Simulation summary

When Co2TiSi2 (I4/mmm, tetragonal) is calculated with PET-OMat-S (machine-learned potential), the softest optical mode frequency at q = 0 (negative if unstable) is 156.1 1/cm. When InGa2AlAs4 (P-42m, tetragonal) is calculated with DFT-HSE06, the calculated energy band gap is 1.4 eV. When LuAgO2 (P63/mmc, hexagonal) is calculated with r2SCAN-L, the calculated lowest direct bandgap is 2.423 eV. We ran r2SCAN+D3(BJ) on CsPbBr3 (P4/mbm, tetragonal) (uniaxially strained by -3% along [001]) and found that its calculated lowest direct bandgap is 2.175 eV. We ran DFT-r2SCAN on Zn2Ni12CuAg (Cmmm, orthorhombic) and found that its density of states within about 0.4 eV of the Fermi energy is 0.977 states/eV per atom, its DOS spin polarization near EF is -63.21 % and its maximum site-projected spin moment is 0.658 μ_B. We ran DFT-r2SCAN on PdSn (Pnma, orthorhombic) (uniaxially strained by -0.75% along [100]) and found that its unit cell dimension a is 6.104 Å, its b-axis length is 3.935 Å, its lattice parameter c is 6.496 Å, its density is 9.584 g/cm3, its mean distance to the closest neighbouring atom is 2.665 Å and its minimum first-shell coordination distance d_min of Sn is 2.665 Å. When PdSn (Pnma) is measured, a = 6.13, b = 3.87, c = 6.32 Å (diffraction, on the paper's own axes). When In3S4 (P-43m, cubic) is calculated with revTPSS (remark: doubtful: it includes the strain energy of another functional's geometry), the formation energy is -0.4 eV per atom. When Ta3AgAu (Cm) is calculated with vdW-DF-C09, the calculated energy band gap is 0.0 eV. When AlGaTa2O8 (Cm, monoclinic) is calculated with DFT-PBEsol, the formation energy is -2.8 eV per atom. We ran optPBE-vdW on Sc2Si3 (Immm, orthorhombic) (using the Sc2Ge3 cell parameters) and found that its density of states within about 0.2 eV of the Fermi energy is 0.444 states/eV per atom. We ran rev-vdW-DF2 on Pt2S3Te (P3m1, trigonal) and found that its formation energy is -0.4 eV per atom. We ran DFT-r2SCAN on CsKTeF6 (P312, trigonal) (shear strain of +2.4% between the [0001] and [11-20] directions) and found that its median optical transition energy E_med is 9.279 eV, its elastic strain energy is 0.160 meV atom⁻¹ and its shear stress component is 0.109 GPa. We ran PBEsol+DMFT on C40 TiSi2 (P6222, hexagonal) (at 4.5 GPa) and found that its maximum PM-phase persistent d-shell moment is 0.082 μ_B, its largest unscreened (instantaneous) d-shell local moment is 1.639 μ_B and its mass enhancement factor is 1.092. When YGa (Cmcm, orthorhombic) is calculated with DFT-PBEsol, the isotropic aggregate VS is 2.828 km s⁻¹ and the elastic Debye temperature θD is 327.8 K. We ran MS2 on Ag5Pd3Al (Imm2, orthorhombic) (biaxially strained by +2.4% in the (010) plane) and found that its density of states within about 0.2 eV of the Fermi energy is 0.312 states/eV per atom. We ran DFT-PBEsol on MgCo4Zn3 (P4/mmm, tetragonal) and found that its average volume per atom is 12 Å³/atom. When NbRuIrCu (Pmmm) is calculated with DFT-PBEsol (remark: without LO-TO splitting), the ω_max(Γ) is 228 1/cm. When PtNb2S6 (C2/m, monoclinic) is calculated with r2SCAN+D3(BJ), the unit cell dimension a is 11.84 Å, the b-axis length is 3.271 Å, the lattice parameter c is 9.916 Å, the density is 5.507 g/cm3, the mean distance to the closest neighbouring atom is 2.396 Å and the β angle of the conventional unit cell is 115.8 degrees. When HfPt8 (I4/mmm, tetragonal) is calculated with PET-OMat-S (machine-learned potential), the arithmetic mean of the Voigt and Reuss shear moduli is 76.49 GPa, the VRH-averaged elastic modulus E is 206.4 GPa, the elastic constant C11 is 354.8 GPa, the elastic constant C12 is 135.9 GPa, the elastic constant C13 is 195.6 GPa and the elastic constant C33 is 292.7 GPa. We ran DFT-HSE06 on CdZnSSe (P63mc, hexagonal) and found that its calculated energy band gap is 2.2 eV. Experiment gives Cd0.5Zn0.5S0.5Se0.5 (wurtzite, P63mc) a band gap of 2.45 eV (film, 300 K, optical transmission). We ran WC on Ba2MgS2Br2 (I4/mmm, tetragonal) (biaxially strained by +3.6% in the (001) plane) and found that its average volume per atom is 30 Å³/atom. When Mg2HfIn (P4/mmm, tetragonal) is calculated with DFT-HSE06, the elastic constant C13 is 40.02 GPa, the elastic constant C33 is 118.3 GPa, the elastic constant C44 is 58.67 GPa, the Poisson's ratio νH in the Hill approximation is 0.223, the polycrystalline longitudinal sound velocity is 4.514 km s⁻¹ and the isotropic aggregate VS is 2.695 km s⁻¹. We ran OFR2 on delafossite YCuO2 (R-3m, rhombohedral) (remark: doubtful) and found that its average electron effective mass is 0.73 m₀. When Ca2CoPtN (P4/mmm, tetragonal) is calculated with DFT-HSE06, the bulk modulus B is 94 GPa. We ran mBJ on SrIn2O4 (Ama2, orthorhombic) (biaxially strained by +0.75% in the (001) plane) and found that its calculated lowest direct bandgap is 3.302 eV. Measurements on unstrained SrIn2O4 (orthorhombic, Pnma) find a band gap of 3.67 eV (powder, diffuse reflectance). When BaSrSn2F12 (R-3m) is calculated with PBEsol0, the calculated lowest direct bandgap is 7.982 eV. We ran DFT-r2SCAN on alpha-WC (biaxially strained by -0.75% in the (11-20) plane) and found that its strain component in the direction normal to (11-20) is 0.473 %. When BaLuAgS3 (Cmcm, orthorhombic) (biaxially strained by -1% in the (001) plane) is calculated with DFT-r2SCAN, the direction-averaged hole mass mh (harmonic mean) is 0.612 m₀, the elastic strain energy is 2.138 meV atom⁻¹ and the avg. in-plane stress (+ = tension) is -1.236 GPa. When NbWGe2Si2 (C2/m) (at 2.5 GPa) is calculated with DFT-HSE06, the density of states within about 0.2 eV of the Fermi energy is 0.205 states/eV per atom. We ran DFT-PBEsol on V5W2Cr (I4/mmm) and found that its density of states within about 0.2 eV of the Fermi energy is 1.101 states/eV per atom. We ran vdW-DF-cx on VSe2 (R3m, rhombohedral) (at 0.5 GPa) and found that its average volume per atom is 19 Å³/atom. When FeAg12In3 (P4/mmm, tetragonal) is calculated with DFT-PBEsol, the density of states within about 0.4 eV of the Fermi energy is 0.472 states/eV per atom, the DOS spin polarization near EF is -39.65 % and the maximum site-projected spin moment is 3.033 μ_B.